Computed values

formula	symmetry	system	method	remark	result	measured
CoTiRhSe4	Cm	-	DFT (PBEsol)	-	mean density of states in a window of roughly ±0.2 eV centred on EF 0.646 states/eV per atom; DOS spin polarization near EF -2.13 %; highest spin moment of any atom 0.324 μB	-
cubic CTi	-	-	MEAM (force field)	-	V/N 10.8 Å³ per atom	volume = 10.13 Å³/atom (diffraction)
AuCs2K3O2Te	P-4m2, no. 115	-	r2SCAN meta-GGA	-	average electron effective mass 1.09 mₑ	-
InB4P3Sb2	R3m	-	HSE06 hybrid DFT	doubtful	calculated Eg^dir 0.826 eV	-
As2SeTe2	R-3m	on the lattice of Sc2SeTe2	rVV10	-	G_Hill 20.60 GPa; polycrystalline Young's modulus (Hill) 51.60 GPa; elastic constant C11 92.43 GPa; elastic constant C12 21.61 GPa; elastic constant C13 20.02 GPa	-
MgO3Ti	P4mm, no. 99	-	MACE-MPA-0 (machine-learned potential)	-	formation energy from the elements -2.89 eV/atom	MgO3Ti (geikielite, rhombohedral, R-3): formation enthalpy = -1573 kJ/mol (298 K)
PbGeS2O8	R-3m	-	MACE-MPA-0 (machine-learned potential)	-	elastic constant C11 71.45 GPa; elastic constant C12 29.02 GPa; elastic constant C13 56.18 GPa; elastic constant C33 132.5 GPa; elastic constant C44 -23.97 GPa	-
SrPd4O8	R-3m	on the lattice of SrNi4O8	PBEsol+DMFT	doubtful: a control may not isolate what it is meant to, or may not be quite as described	calculated band gap 0.00 eV	-
CoCu3	Pm-3m, no. 221	noncoplanar tetrahedral spin state	AM05	-	highest spin moment of any atom 1.246 μB; ΔE with respect to the parallel-spin start 40.65 meV per Co atom	-
chalcopyrite AgAlS2	I-42d	at 1 GPa	HSE06 hybrid DFT	-	calculated band gap 3.22 eV	AgAlS2 (I-42d) at ambient pressure: band gap = 3.13 eV (single crystal, room-temperature gap)
Y4Hf2As5P	Cm	+2.4% uniaxial strain along [010]	MACE-MPA-0 (machine-learned potential)	-	strain-induced change in total energy 5.067 meV/atom; stress along the uniaxial loading direction (positive for tension) 3.000 GPa	-
cubic CdSe	F-43m, no. 216	-	GW (G0W0 from PBE)	-	calculated Eg^dir 1.187 eV	band gap = 1.7 eV (sphalerite, 300 K, direct)
Li2ScSe4Y	P2/m, no. 10	-	DFT-LDA	-	transverse elastic wave velocity in the polycrystal 2.736 km s⁻¹; Debye temperature (elastic) 330.7 K	-
C4H6N6O3	C2/c, no. 15	pressure: 4 GPa	r2SCAN+D3(BJ)-ATM	doubtful	harmonic mean of the directional hole effective masses 3.151 mₑ	-
C5H10N10O2	P-1, no. 2	pressure: 1 GPa	rVV10	doubtful	average electron effective mass 5.56 mₑ	-
LaZnP	P63/mmc	-	DFT (PBEsol)	-	theoretical density 6.459 g/cm³; mean nearest-neighbour distance 2.609 Å; unit-cell parameter a 4.036 Å; lattice constant c 8.575 Å; mean distance d_avg of the 3 nearest atoms from the Zn site 2.330 Å	-
LuN2Y	P-3m1, no. 164	biaxial ε∥ = +1.2%, (0001) plane	HSE06 hybrid DFT	-	calculated Eg^dir 1.617 eV; strain-induced change in total energy 5.547 meV/atom; average of the two in-plane principal stresses (tension taken as positive) 4.790 GPa	-
CdCu4Mg2O7	R3m, no. 160	-	DFT (PBEsol)	-	formation energy from the elements -1.15 eV/atom	-
C6H5I2N	P212121, no. 19	biaxial ε∥ = +2%, (010) plane	HSE06+D3(BJ)	doubtful	average electron effective mass 1.90 mₑ	-
Be3HgS4	P-43m, no. 215	-	DFT (PBEsol)	-	average electron effective mass 0.21 mₑ	-
CsCl-type GaRu	-	-	DFT (PBEsol)	-	V/N 13.4 Å³ per atom	volume = 13.64 Å³/atom (diffraction)
F6GeNb	Fm-3m, no. 225	-	PET-MAD-S 1.6 (machine-learned potential)	-	lowest q = 0 optical phonon frequency ν_opt (minus sign if imaginary) -38.30 1/cm	-
AlAsIn4N4	R3m, no. 160	+2.4% [0001] uniaxial strain	DFT-LDA	-	calculated band gap 0.00 eV	-
HfW2	P63/mmc, no. 194	-	DFT (PBEsol)	-	elastic constant C33 369.0 GPa; elastic constant C44 78.22 GPa; Poisson's ratio (Hill) 0.323; polycrystalline P-wave velocity 4.610 km s⁻¹; transverse elastic wave velocity in the polycrystal 2.359 km s⁻¹; Debye temperature (elastic) 300.7 K	-